crystal & symmetry & system & experiment & method & remark & result \\
\hline
L10 NiZn & P4/mmm & (110) surface, 3.8 Å film & - & vdW-DF2 & doubtful & density of states within about 0.2 eV of the Fermi energy 0.508 states/eV per atom \\
Ga$_2$H$_2$Sr & No. 164 & - & - & DFT (PBEsol) & - & density of states within about 0.4 eV of the Fermi energy 0.052 states/eV per atom \\
HfO$_2$ & No. 18 & - & HfO2 (phase not stated): band gap = 5.6 eV & DFT (PBEsol) & - & calculated band-gap energy 3.69 eV \\
Mg8LaPr3 & P-4m2 & - & - & DFT (PBE) & - & total magnetic moment per atom 0.64 Bohr magnetons per atom \\
ordered Al$_{0.5}$Ga$_{0.5}$Cl$_3$ & No. 5 & two-dimensional crystal, 2-layer & - & r2SCAN meta-GGA & - & ionisation energy 8.24 eV \\
(110) Al$_4$CuPt surface & No. 67 & 8.9-Å-thick slab & - & DFT (PBEsol) & - & vacuum work function 4.53 eV \\
(110) L10-ordered GaMn surface & - & 3.8-Å-thick slab & - & r2SCAN meta-GGA & doubtful: it includes the strain energy of another functional's geometry & surface energy γ 1.17 J m⁻² \\
Sr2FeO4 & - & (001) film, about 12 Å thick (on the ordered crystal's own axes), with Mg for the outermost Sr & - & DFT (PBEsol) & - & total magnetic moment per atom 0.45 Bohr magnetons per atom \\
(10$\bar{1}$0) CoCu surface & No. 194 & 6.4-Å-thick slab & - & RPBE & - & vacuum work function 3.94 eV \\
AlCl3 & C2/m & sheet, 1 layer & - & PBE+D3 & - & electron affinity χ 2.36 eV \\
(11$\bar{2}$0) hexagonal La$_2$O$_2$S surface & - & 8.0-Å-thick slab & - & HSE06@PBE & - & ionisation energy 4.89 eV \\
ordered W$_{0.25}$Mo$_{0.75}$Te$_2$ & No. 25 & - & - & rev-vdW-DF2 & - & unit-cell parameter a 3.535 Å; cell length b 14.07 Å; c 6.124 Å; density 8.136 g/cm^3; mean nearest-neighbour (NN) spacing 2.732 Å; average distance from Te to its 3 nearest neighbors 2.733 Å \\
LaBi2FeO6 & R3 & neutral Bi vacancy (site 1 of 2), 30-atom cell & - & DFT (PBEsol) & doubtful: the moment doesn't fit the electron count, so bands are partly filled on this k-mesh & calculated largest spacing between adjacent energy levels near the Fermi level 0.284 eV; calculated energy gap between occupied and unoccupied states 0.000 eV \\
alpha-GeSe & No. 62 & two-dimensional crystal, 1-layer & GeSe (orthorhombic (GeS-type, Pnma)): ionisation energy = 5.47 eV (photoemission) & rev-vdW-DF2 & - & ionisation energy 4.67 eV \\
As$_2$Se$_3$ & No. 12 & two-dimensional crystal, 2-layer & bulk As2Se3 (phase not stated): smallest direct gap = 2.0 eV (single crystal, 300 K, optical absorption) & r2SCAN+rVV10 & - & calculated direct band gap 0.952 eV \\
MoSeTe & P-3m1 & sheet, 3 layers & - & DFT-LDA & doubtful & ionisation energy 5.06 eV \\
GeS$_3$Sn & No. 14 & two-dimensional crystal, 2-layer & bulk GeS3Sn (P21/c): band gap = 2.23 eV & r2SCAN meta-GGA & - & calculated direct band gap 1.787 eV \\
Al$_2$GaN$_3$ & No. 156 & neutral Vac$_{Al}$ (site 4 of 4), simulation box of 48 atoms & - & DFT (PBEsol) & - & average outward breathing displacement of the defect's nearest neighbours 0.214 Å; largest displacement of a host atom 0.249 Å \\
ordered Sn$_{0.25}$Si$_{0.25}$Ge$_{0.5}$ & No. 31 & neutral Vac$_{Sn}$, simulation box of 32 atoms & - & r2SCAN meta-GGA & - & average outward breathing displacement of the defect's nearest neighbours -0.302 Å; largest displacement of a host atom 0.560 Å \\
(010) Al$_2$GaInN$_4$ surface & No. 8 & 4.8-Å-thick slab & - & HSE06@PBE & - & ionisation energy 6.12 eV \\
Ge$_5$Si$_7$ & No. 8 & neutral Vac$_{Ge}$ (site 5 of 5), simulation box of 36 atoms & - & rSCAN & - & calculated largest spacing between adjacent energy levels near the Fermi level 0.222 eV; calculated energy gap between occupied and unoccupied states 0.000 eV \\
WSSe & P-3m1 & sheet, 2 layers & - & DFT-LDA & - & ionisation energy 4.71 eV \\
IrTe$_2$ & No. 12 & - & band gap = 0 eV (a metal, no gap) & DFT (PBE) & - & calculated band-gap energy 0.00 eV \\
(11$\bar{2}$0) CSi$_3$ surface & No. 160 & 5.0-Å-thick slab & - & WC & - & vacuum work function 4.96 eV \\